Computed values

Formula	Space group	System	Method	Result	experiment
Cs2Cd3Zr2S8	P-1	-	r²SCAN+rVV10	calculated band gap 2.77 eV	-
CdGaF6	R-3	-	PBEsol	calculated band gap 0.00 eV	-
chromium silicon telluride (CrSiTe3)	R-3, No. 148	-	LDA	magnetic moment 0.60 μB per atom	saturation moment per atom = 0.6 μB (layered van der Waals honeycomb, single crystal, 2 K, isothermal magnetization)
MgSe3Sn	R-3, No. 148	-	MS-PBEl	conduction-band effective mass 0.08 m_e	-
InMg3Pt2	P4/mmm, No. 123	-	r2SCAN	electronic density of states near the Fermi level (within about 0.2 eV) 0.256 states/eV per atom	-
Al6As5Sb	P3m1, No. 156	-1.5% biaxial strain in the (0001) plane	r2SCAN	a 4.011 angstrom; lattice constant c 20.13 angstrom; theoretical density 3.897 g/cc; mean NN distance 2.464 angstrom; shortest Al–X distance (X in the first shell) 2.451 angstrom; distance from aluminum to the furthest atom in its first coordination sphere 2.653 angstrom	-
Li2ScSe4Y	P2/m, No. 10	-	PBEsol	polycrystalline shear wave velocity 2.582 km s⁻¹; Debye temperature ΘD from the average sound velocity 308.6 K	-
GeHfPd	P6_3mc, No. 186	-	PBEsol	room-temperature resistivity 55.7 μΩ-cm	-
Be4Si3CN8	C2	-	mBJ	conduction-band effective mass 0.63 m_e	-
CuMg2	P6_3/mmc, No. 194	-	r2SCAN	theoretical density 3.572 g/cc; mean NN distance 2.719 angstrom; a 4.590 angstrom; lattice constant c 5.715 angstrom; average distance from the Cu site to its 11 nearest neighbors 2.884 angstrom	-
LiNbOsPb	F-43m, No. 216	-	rev-vdW-DF2	Hill shear modulus 50.83 GPa; Young's modulus (Voigt–Reuss–Hill average) 137.2 GPa; c11 205.7 GPa; c12 124.7 GPa; c44 59.15 GPa	-
MgHgZn3S5	R3m	-	HSE06	calculated band gap 1.99 eV	-
ILi2O6Y	R-3, No. 148	at 12 GPa	HSE06	calculated band gap 5.30 eV	-
ZnSiN2	I-42d	+1.2% biaxial strain in the (001) plane	PET-OMAD-S (machine-learned potential)	mean atomic volume 10.3 Å^3/atom	-
N2Nb3	R-3c, No. 167	-	HSE06	calculated band gap 0.00 eV	-
indium monotelluride (InTe)	Fmm2, No. 42	-	rev-vdW-DF2	formation energy -0.29 eV atom⁻¹	InTe (I4/mcm): formation enthalpy = -17.2 kcal/mol (298 K)